Q: What does r2SCAN meta-GGA give for hexagonal Sc3Co2IrSn3 (P-62m, hexagonal)?
A: The d(log moment)/d(log volume) is 1.53 and the bulk modulus is 106 GPa.

Task: estimate the r2SCAN meta-GGA result for TiFeCuGa (F-43m).
Answer: d(log moment)/d(log volume) 1.64 and bulk modulus 147 GPa

Task: estimate the r2SCAN meta-GGA result for tetragonal TiMn2Co5 (I4/mmm, tetragonal).
Answer: d(log moment)/d(log volume) 0.98 and bulk modulus 152 GPa

Task: estimate the r2SCAN meta-GGA result for orthorhombic HoCoGa (Pnma, orthorhombic) (remark: 4f moments left out).
Answer: d(log moment)/d(log volume) 1.65 and bulk modulus 83.1 GPa

Task: estimate the r2SCAN meta-GGA result for Heusler Co2HfSn (Fm-3m, cubic).
Answer: d(log moment)/d(log volume) 1.10 and bulk modulus 171 GPa

Task: estimate the r2SCAN meta-GGA result for cubic Cr4SnSe8 (F-43m, cubic).
Answer: d(log moment)/d(log volume) 0.50 and bulk modulus 51.4 GPa

Task: estimate the r2SCAN meta-GGA result for hexagonal YScGa (P-62m, hexagonal).
Answer: d(log moment)/d(log volume) 0.21 and bulk modulus 68.5 GPa

Task: estimate the r2SCAN meta-GGA result for monoclinic Ba8Mg2Ag (C2/m, monoclinic).
Answer: d(log moment)/d(log volume) 0.71 and bulk modulus 11.8 GPa

Q: What does r2SCAN meta-GGA give for ZrFeCoAl (F-43m)?
A: The d(log moment)/d(log volume) is 2.92 and the bulk modulus is 117 GPa.

Q: What does r2SCAN meta-GGA give for cubic TiVRu2 (Fm-3m, cubic)?
A: The d(log moment)/d(log volume) is 5.08 and the bulk modulus is 238 GPa.

Task: estimate the r2SCAN meta-GGA result for MgRhTeO6 (P-31c).
Answer: d(log moment)/d(log volume) 0.06 and bulk modulus 125 GPa

Q: What does r2SCAN meta-GGA give for tetragonal ScTiS (P4/nmm, tetragonal)?
A: The d(log moment)/d(log volume) is 1.35 and the bulk modulus is 101 GPa.

Q: What does r²SCAN+U give for triclinic MgMn2GaO6 (P1, triclinic)?
A: The d(log moment)/d(log volume) is 0.37 and the bulk modulus is 196 GPa.

Q: What does r2SCAN meta-GGA give for orthorhombic Sc8InGa2 (Immm, orthorhombic)?
A: The d(log moment)/d(log volume) is 0.18 and the bulk modulus is 66.7 GPa.

Q: What does r2SCAN meta-GGA give for SrRuO3 (C2/c)?
A: The d(log moment)/d(log volume) is 0.18 and the bulk modulus is 109 GPa.
Experiment gives SrRuO3 (Pnma) a bulk modulus of 171.7 GPa (polycrystal, 97% dense, ultrasonic pulse-echo).

Task: estimate the r2SCAN meta-GGA result for Mg6RuGa2 (P-62m).
Answer: d(log moment)/d(log volume) 0.07 and bulk modulus 60.6 GPa

Q: What does r2SCAN meta-GGA give for rhombohedral Cu3Ni3S8 (R-3m, rhombohedral)?
A: The d(log moment)/d(log volume) is 1.58 and the bulk modulus is 107 GPa.

Task: estimate the r2SCAN meta-GGA result for rhombohedral Dy2Fe14Al3 (R-3m, rhombohedral) (remark: 4f moments left out).
Answer: d(log moment)/d(log volume) 0.73 and bulk modulus 110 GPa

Q: What does r²SCAN+U give for trigonal Ca2MnO3 (P-3m1, trigonal)?
A: The d(log moment)/d(log volume) is 0.08 and the bulk modulus is 129 GPa.

Q: What does r²SCAN+rVV10 give for monoclinic Eu3Ga2As4 (C2/c, monoclinic)?
A: The d(log moment)/d(log volume) is 0.00 and the bulk modulus is 51.7 GPa.

Task: estimate the r2SCAN meta-GGA result for tetragonal Ba4LaIn5 (P4/mmm, tetragonal).
Answer: d(log moment)/d(log volume) 4.83 and bulk modulus 27.4 GPa

Task: estimate the r2SCAN meta-GGA result for monoclinic KTi5Se8 (C2/m, monoclinic).
Answer: d(log moment)/d(log volume) 1.30 and bulk modulus 49.8 GPa

Task: estimate the r2SCAN meta-GGA result for BaSr2PtO6 (P21/c).
Answer: d(log moment)/d(log volume) 0.02 and bulk modulus 92.1 GPa

Task: estimate the r2SCAN meta-GGA result for Ca3La5 (P4/mmm).
Answer: d(log moment)/d(log volume) 2.06 and bulk modulus 19.6 GPa

Q: What does r2SCAN meta-GGA give for CrNiB3 (Cmcm)?
A: The d(log moment)/d(log volume) is 1.84 and the bulk modulus is 253 GPa.

Q: What does r2SCAN meta-GGA give for Gd2Zn17 (R-3m)?
A: The d(log moment)/d(log volume) is 0.05 and the bulk modulus is 93.8 GPa.

Task: estimate the r2SCAN meta-GGA result for La2CoPtGe4 (Amm2).
Answer: d(log moment)/d(log volume) 6.66 and bulk modulus 95.4 GPa

Task: estimate the r2SCAN meta-GGA result for tetragonal Sc4Zn (I4/mmm, tetragonal).
Answer: d(log moment)/d(log volume) 0.03 and bulk modulus 62.8 GPa

Task: estimate the r2SCAN meta-GGA result for Ti3Fe2Ru (P4/mmm).
Answer: d(log moment)/d(log volume) 9.28 and bulk modulus 164 GPa

Task: estimate the r2SCAN meta-GGA result for tetragonal MnFeSn4 (I422, tetragonal).
Answer: d(log moment)/d(log volume) 1.04 and bulk modulus 67.3 GPa

Task: estimate the r²SCAN+U result for CaFe3Si4O12 (C2).
Answer: d(log moment)/d(log volume) 0.01 and bulk modulus 97.2 GPa

Q: What does r2SCAN meta-GGA give for Ba7La (Fm-3m)?
A: The d(log moment)/d(log volume) is -0.12 and the bulk modulus is 9.5 GPa.